formula & symmetry & system & functional & remark & result & lab value \\
\hline
zinc-blende GaSb & F-43m & - & HSE & - & static k value 15.3 & static permittivity 15.2 (zincblende) \\
YbCl$_2$ & Pbca & - & r2SCANh & - & lattice parameter along the a axis 6.672 angstrom; b 13.069 angstrom; lattice parameter c 6.919 angstrom & a = 6.7, b = 13.18, c = 6.96 Å (diffraction, on the paper's own axes) \\
matlockite-type BaClF & P4/nmm & - & r²SCAN & - & lattice parameter c 7.238 angstrom & c = 7.225 Å (PbFCl type) \\
C54 TiSi2 & Fddd & - & GGA-PBE & - & average volume per atom 14.2 Å3/atom & volume 14.14 Å³/atom (diffraction) \\
Re$_2$P & Pnma & - & optB88-vdW & - & bulk modulus K 289 GPa & bulk modulus 304 GPa (powder) \\
rhombohedral TiF$_3$ & - & - & LAK & - & spin moment at the Ti site 0.71 μB & - \\
CaTiSiO$_5$ & C2/c & - & vdW-DF3-opt2 & - & bulk modulus K 130 GPa & bulk modulus 131.4 GPa (titanite A2/a, isothermal, high-pressure A2/a phase, fit to data above 3.6 GPa, K' fixed at 4, high-pressure X-ray diffraction) \\
BaNd2CuO5 & P4/mbm & - & r2SCAN+rVV10 & 4f levels left out & calculated smallest direct gap 2.46 eV & - \\
Cs2ZnSn3Se8 & P212121 & on the r2SCAN+rVV10 structure & G0W0 from HSE06 & - & calculated E$_g$ 2.66 eV & band gap 2.12 eV (orthorhombic) \\
alpha-BiTaO$_4$ & - & - & revPBE+D3 & - & electronic dielectric constant 5.84 & - \\
Ni$_3$B & Pnma & - & RPBE & - & E$_f$ -0.25 eV per atom & formation enthalpy -88.9 kJ/mol (orthorhombic, 298 K) \\
BeTe & F-43m & - & GGA-PBE & of the electrons alone, at long wavelengths & optical refractive index 2.72; double refraction 0.000 & refractive index 2.65 (at 589 nm) \\